Calculated properties

Q: What does HSE06+D3 give for Hg3O2Cl2 (I213)?
A: The volume is 22.5 Å³ per atom.
In the lab, Hg3O2Cl2 (P21/c) shows a volume of 19.73 Å³/atom (diffraction).

Q: What does DFT (PBE) give for AgBaYTe3 (silver barium yttrium telluride) (Cmcm)?
A: The volume is 32.9 Å³ per atom.
Experimentally, AgBaYTe3 (Cmcm) has a volume of 31.42 Å³/atom (diffraction).

Q: What does DFT (r2SCAN) give for ordered CsSe0.25S0.75 (Pmm2)?
A: The volume is 44.5 Å³ per atom.

Task: estimate the DFT (r2SCAN) result for CsAl2F7 (cesium aluminum fluoride) (P4/mmm).
Answer: volume 13.8 Å³ per atom

Task: estimate the DFT (r2SCAN) result for rock-salt LiF.
Answer: volume 7.9 Å³ per atom
As measured, it has a volume of 8.17 Å³/atom (diffraction).

Task: estimate the DFT (r2SCAN) result for ZrH (zirconium hydride) (Pnma).
Answer: volume 13.0 Å³ per atom
Measurements on ZrH (P42/mmc) find a volume of 13.01 Å³/atom (diffraction).

Q: What does r2SCAN+rVV10 give for YTi6Cl16 (yttrium titanium chloride) (P2/m)?
A: The volume is 23.1 Å³ per atom.

Task: estimate the DFT (r2SCAN) result for NbOCl2 (C2/c).
Answer: volume 21.4 Å³ per atom

Q: What does DFT (r2SCAN) give for intermetallic Rb2AuSn (P-4m2)?
A: The volume is 40.4 Å³ per atom.

Q: What does DFT (r2SCAN) give for MnCr2O6 (P42/mnm)?
A: The volume is 9.3 Å³ per atom.

Q: What does r2SCAN+rVV10 give for TlSb2AsTe2 (P-3m1)?
A: The volume is 29.9 Å³ per atom.

Task: estimate the DFT (r2SCAN) result for MnRhAs (manganese rhodium arsenide) (Pnma).
Answer: volume 15.1 Å³ per atom
Experimentally, MnRhAs (P-62m) has a volume of 15.02 Å³/atom (diffraction).